Relaxed structures from a DFT study of GaN (P63mc) with Y on 2.78% of the Ga sites (1.2×10²¹ cm⁻³); periodic array of neutral dopants, at the undoped r2SCAN lattice

They can include metastable forms, forms that only their symmetry keeps from distorting, and reference structures, such as a clean host or a free molecule. Many lattices were held, and may come from another functional.

A doped cell (35 Ga, 36 N and 1 Y atoms), relaxed in r2SCAN on the undoped crystal's lattice:
72
Lattice="4.7758 -8.2719 0 -4.7758 -8.2719 0 0 0 -10.3689" pbc="T T T"
Ga 0 -14.706 -10.342
N 0.001 -14.706 -8.357
N -1.612 -11.938 -8.43
N 1.613 -11.939 -8.43
N -3.184 -9.214 -8.431
N 0.001 -9.191 -8.414
N 3.186 -9.214 -8.43
N -1.572 -6.422 -8.43
N 1.573 -6.422 -8.43
N 0.001 -3.677 -8.413
Ga 0.001 -12.816 -7.818
Ga -1.592 -10.111 -7.773
Ga 1.594 -10.111 -7.773
Ga -3.138 -7.38 -7.818
Ga 0.001 -7.352 -7.773
Ga 3.139 -7.38 -7.818
Ga -1.59 -4.595 -7.775
Ga 1.591 -4.595 -7.775
Ga 0.001 -1.841 -7.775
N 0.001 -12.659 -5.905
N -3.001 -7.459 -5.905
N 3.003 -7.458 -5.905
N -1.588 -10.109 -5.826
N 1.59 -10.109 -5.826
N 0.001 -7.357 -5.826
N -1.596 -4.598 -5.817
N 1.597 -4.598 -5.817
N 0.001 -1.834 -5.817
Y 0.001 -14.707 -5.213
Ga -1.6 -11.911 -5.185
Ga 1.601 -11.911 -5.185
Ga -3.154 -9.218 -5.185
Ga 0.001 -9.192 -5.194
Ga 3.156 -9.218 -5.184
Ga -1.554 -6.446 -5.185
Ga 1.555 -6.446 -5.185
Ga 0.001 -3.677 -5.187
N -1.586 -11.952 -3.226
N 1.588 -11.952 -3.226
N -3.184 -9.186 -3.226
N 0.001 -9.191 -3.239
N 3.185 -9.186 -3.226
N -1.597 -6.437 -3.226
N 1.598 -6.437 -3.226
N 0.001 -3.677 -3.237
N 0.001 -14.706 -3.019
Ga -1.588 -10.109 -2.595
Ga 1.59 -10.109 -2.594
Ga 0.001 -7.356 -2.594
Ga -1.59 -4.596 -2.596
Ga 1.592 -4.595 -2.596
Ga 0.001 -1.84 -2.596
Ga 0 -12.851 -2.526
Ga -3.169 -7.362 -2.525
Ga 3.17 -7.362 -2.526
N 0.001 -12.854 -0.584
N -1.588 -10.109 -0.647
N 1.589 -10.109 -0.647
N -3.172 -7.36 -0.583
N 0.001 -7.357 -0.647
N 3.173 -7.361 -0.583
N -1.588 -4.594 -0.647
N 1.589 -4.594 -0.647
N 0.001 -1.843 -0.647
Ga -1.605 -11.94 0.001
Ga 1.606 -11.94 0.001
Ga -3.182 -9.208 0.001
Ga 0.001 -9.192 0.001
Ga 3.183 -9.208 0.001
Ga -1.576 -6.427 0.001
Ga 1.578 -6.427 0.001
Ga 0.001 -3.677 0.001
